Simulation summary

| Crystal | Space group | System | Functional | Remark | Result | lab value |
|---|---|---|---|---|---|---|
| CuFeV4O12 | P-1 | - | DFT-LDA | - | θ_D^el 376.3 K | - |
| ordered Ba0.5Sr0.5RuO3 | Amm2 | +2% uniaxial strain along [100] | DFT (PBE) | - | magnetic moment per atom 0.00 μB per atom | - |
| MnCr2O4 | I41md | - | DFT (PBEsol) | - | calculated E_gap 1.07 eV | MnCr2O4 (Fd-3m): band gap 2.5 eV (single crystal, 10 K, optical conductivity onset from reflectivity) |
| RuCo2Ni2Si10 | R3m | - | PET-OMat-S (machine-learned potential) | - | formation energy -0.39 eV/atom | - |
| titania | P3121 | +1% biaxial strain in the (0001) plane | DFT (PBEsol) | - | average volume per atom 19.8 A^3/atom | unstrained TiO2 (P42/mnm): volume 10.40 Å³/atom (diffraction) |
| Mo1 Nb1 Re1 S8 W1 | Pmm2 | +2% biaxial strain in the (010) plane | r2SCAN+rVV10 | - | calculated E_gap 0.00 eV | - |
| Ga5 N6 Sc1 | R3 | - | MACE-MPA-0+D3(BJ) (machine-learned potential) | - | formation energy -0.80 eV/atom | - |
| D019 Ti3Ga | P63/mmc | +1.5% uniaxial strain along [11-20], other dimensions held | DFT (PBEsol) | without LO-TO splitting | highest optical phonon frequency at Γ 278 cm⁻¹ | - |
| R-niobia | C2/m | +2% uniaxial strain along [100] | PW91 | - | electron effective mass 0.64 mₑ | Nb2O5 (α): electron mass 4 m_e (oxygen-deficient, n-type, Seebeck effect) |
| Cr1 Hf2 N5 Nb2 | R3m | -1.5% biaxial strain in the (0001) plane | DFT (PBEsol) | doubtful | spin polarization P close to the Fermi level -8.61 % | - |
| low cristobalite (silicon dioxide) | - | +0.75% biaxial strain in the (001) plane | DFT-LDA | - | calculated E_gap 5.33 eV | unstrained SiO2 (phase not stated): band gap 9.0 eV (indirect) |
| Ge1 In2 O7 Si1 | Cm | +1% biaxial strain in the (010) plane | DFT (PBEsol) | - | length of lattice vector a 6.655 Å; length of lattice vector b 8.665 Å; lattice parameter c 4.894 Å; density 5.321 g/cm³; avg. NN distance r_NN 1.765 Å; minimum distance from O to its nearest neighbors 1.616 Å | - |
| Li3PS2Se2 | Fmm2 | - | DFT (PBE) | - | average volume per atom 21.9 A^3/atom | - |
| LiH | Fm-3m | +5.4% shear strain between [110] and [001] | HSE06@PBE | - | calculated E_gap 3.95 eV | - |
| lithium calcium orthosilicate | I-42m | at 5 GPa | SCAN | - | electron effective mass 0.51 mₑ | - |
| Ga1 Li1 Mg6 O8 | P4/mmm | -1% uniaxial strain along [110] | CHGNet 0.3.0 (machine-learned potential) | - | energy relative to the unstrained structure 0.614 meV per atom; axial stress under uniaxial loading (tensile positive) -2.144 GPa | - |
| Al1 As2 Ga2 P1 | P3m1 | - | DFT (PBEsol) | - | min. optical phonon freq. at Γ (imag. as negative) 55.40 cm⁻¹ | - |
| ordered Mo0.5W0.5Ru2Co | P-6m2 | +2% biaxial strain in the (0001) plane | DFT (PBE) | - | lattice strain Δd/d_0 of the (0001) planes -1.371 % | - |
| Ca2 Nb1 Ni1 O6 | P21/m | - | PBE+U | - | average volume per atom 11.9 A^3/atom | - |
| Ba1 Hf4 O12 Pb1 Sr2 | I4/mmm | +1% biaxial strain in the (001) plane, other dimensions held | PET-OMat-S (machine-learned potential) | - | energy relative to the unstrained structure 3.499 meV per atom; direction-averaged in-plane stress σ_ip (positive for tension) 3.800 GPa | - |
| B1 Ga1 P2 | I212121 | - | PET-OMat-S (machine-learned potential) | - | formation energy -0.25 eV/atom | - |
| Os2 Sc1 | P63/mmc | - | DFT (r2SCAN) | - | density 14.23 g/cm³; avg. NN distance r_NN 2.693 Å; length of lattice vector a 5.166 Å; lattice parameter c 8.590 Å; mean distance between the scandium site and the 16 closest atoms 3.077 Å | a = 5.179, c = 8.484 Å (C14) |
| C1 Mo1 N3 Ta1 Ti2 | P3m1 | on the lattice of TaMoW2CN3 | HSE03 | - | magnetic moment per atom 0.22 μB per atom | - |
| RuNiCu3 | I4mm | - | PET-OMat-S (machine-learned potential) | - | stiffness matrix element C44 94.53 GPa; Poisson's ratio (Hill) 0.350; polycrystalline longitudinal sound velocity 5.188 km s⁻¹; transverse sound velocity v_t of the polycrystalline aggregate 2.490 km s⁻¹; θ_D^el 363.5 K | - |